DFT results

chalcopyrite AgAlS2 [I-42d] (+2% biaxial strain in the (100) plane) was studied in BEEF-vdW, where its cell volume per atom equals 22.4 Å3/atom. In the lab, unstrained AgAlS2 (I-42d) shows a volume of 20.80 Å³/atom (diffraction).
Within PBEsol+DMFT, TiSi [P213, #198] (using the MnSi cell parameters) is found to have a largest lasting magnetic moment of any d shell in the paramagnetic regime of 0.139 μ_B, a largest instantaneous d-electron local moment of 1.661 μ_B and a quasiparticle mass renormalisation of 1.108.